First-principles data

Sr3SiO in Pnma, (001) surface, 3.5 Å film | r²SCAN | valence band maximum below the vacuum level: 2.52 eV
LaCuO3 in Pbcm, (010) surface, 19.0 Å film | GGA-PBEsol | valence band maximum below the vacuum level: 4.73 eV
Al2BP3 in Imm2, (100) surface, 7.2 Å film | r²SCAN | valence band maximum below the vacuum level: 5.77 eV
CaZrV2O8 in I-4m2, (100) surface, 10.5 Å film | HISS+SOC | valence band maximum below the vacuum level: 9.10 eV
tetragonal CdO (cadmium monoxide) in I4/mcm, No. 140, (101) surface, thickness t = 8.0 Å | HSE06 | valence band maximum below the vacuum level: 6.00 eV
triclinic ZrSe₂Br₂ in P-1, No. 2, freestanding sheet, 1 ML | r²SCAN | valence band maximum below the vacuum level: 6.12 eV
CsO4Br in I41/amd, (001) surface, 11.1 Å film | HSE06 | valence band maximum below the vacuum level: 8.55 eV
SrMnZrN₃, (110)-oriented film, thickness: approx. 9 Å, indexing: ordered cell | HSE06 (remark: doubtful: this k-mesh is coarse for a metal) | valence band maximum below the vacuum level: 3.26 eV
trigonal NaGeBiTe₃ in P3m1, No. 156, (11-20) surface, thickness t = 10.8 Å | r²SCAN | valence band maximum below the vacuum level: 4.84 eV
orthorhombic MgCdZnTe₃ in Imm2, No. 44, (010) surface, thickness t = 4.5 Å | r²SCAN | valence band maximum below the vacuum level: 5.77 eV
Hg3ZnS4, (010) film, about 8 Å thick (on the ordered crystal's own axes), with Se for the outermost S | HSEsol | valence band maximum below the vacuum level: 6.04 eV
monoclinic PbCdI₄ in C2/m, No. 12, freestanding sheet, number of layers: 2 | r2SCAN+rVV10 | valence band maximum below the vacuum level: 6.39 eV
orthorhombic Ca₂MgSe₃ in Immm, No. 71, (100) surface, thickness t = 4.0 Å | PBEsol+D3(BJ) | valence band maximum below the vacuum level: 4.96 eV
Ag₂CdP₂S₆, freestanding sheet | vdW-DF2 | valence band maximum below the vacuum level: 6.42 eV
MgCd₃Zn₂S₆, (10-10)-oriented film, ~12 Å thick ({11-20} of the parent hexagonal lattice), outermost S replaced by Se | GGA-PBEsol | valence band maximum below the vacuum level: 6.10 eV
BiSF in Pnma, sheet, 1 layer | r2SCAN+D3(BJ) | valence band maximum below the vacuum level: 6.22 eV
trigonal SrOs₂O₆ in P-31m, No. 162, (10-11) surface, thickness t = 10.2 Å | HISS+SOC | valence band maximum below the vacuum level: 5.02 eV
rutile TiO2 in P42/mnm, (001) surface, 5.9 Å film | LDA | valence band maximum below the vacuum level: 6.86 eV [measured: ionisation energy 7.36 eV (single crystal, (001) face, photoelectron spectroscopy)]
trigonal PtSnMoS₆ in P312, No. 149, freestanding sheet, number of layers: 3 | LDA (remark: doubtful: the cells may differ in a second way, such as a distortion that only some of them made, so their differences needn't come from the stated change) | valence band maximum below the vacuum level: 6.03 eV
monoclinic Sc₄GeTe₄ in C2/m, No. 12, (110) surface, thickness t = 11.3 Å | HSE06 | valence band maximum below the vacuum level: 4.85 eV
monoclinic Zr₃S₂Se₄ in C2/m, No. 12, freestanding sheet, number of layers: 3 | r2SCAN+D3(BJ) | valence band maximum below the vacuum level: 6.07 eV
rhombohedral AgCrTe₂ in R-3m, No. 166, (11-20) surface, thickness t = 7.9 Å | HSE06 | valence band maximum below the vacuum level: 5.40 eV
orthorhombic Cu₂CdSiS₂Te₂ in Fmm2, No. 42, (110) surface, thickness t = 5.8 Å | r²SCAN | valence band maximum below the vacuum level: 5.77 eV
CdBr₂ (cadmium dibromide), Zn-on-Cd substitution in a sheet, on 1 of 12 sublattice sites | r2SCAN+rVV10 | valence band maximum below the vacuum level: 7.56 eV